Calculated properties

* niobium nitride (Nb₄N₅) in I4/m: PET-MAD-S 1.6 (machine-learned potential) volume 11.2 Å³ per atom [experiment: volume = 11.28 Å³/atom (diffraction)]
* RhPtAg intermetallic in P2/m: BEEF-vdW volume 16.0 Å³ per atom
* Sc4MgCdS8 in F-43m: PET-OMat-S (machine-learned potential) volume 22.3 Å³ per atom
* Cs2WOBr3Cl2 in Fmm2: DFT (PBEsol) volume 30.8 Å³ per atom
* Hf₃TaSiGe in Aem2: PET-MAD-S 1.6 (machine-learned potential) volume 18.1 Å³ per atom
* EuCa2Sn4 in Immm: MACE-MPA-0 (machine-learned potential) volume 30.8 Å³ per atom
* YScPt₂ intermetallic in Fm3̄m: r2SCAN meta-GGA volume 19.5 Å³ per atom
* barium aluminum tin hydride (BaAlSnH) in P3m1: DFT (PBEsol) volume 23.4 Å³ per atom
* Sn3Te2S2 in C2/m: DFT (PBEsol) volume 28.4 Å³ per atom
* Ca3SO5 in Imm2: HISS volume 14.3 Å³ per atom
* ZnCdSi₂As₄ in I4̄: r2SCAN meta-GGA volume 22.7 Å³ per atom
* HgZnSeTe in Pmn2₁: PET-OMat-S (machine-learned potential) volume 29.7 Å³ per atom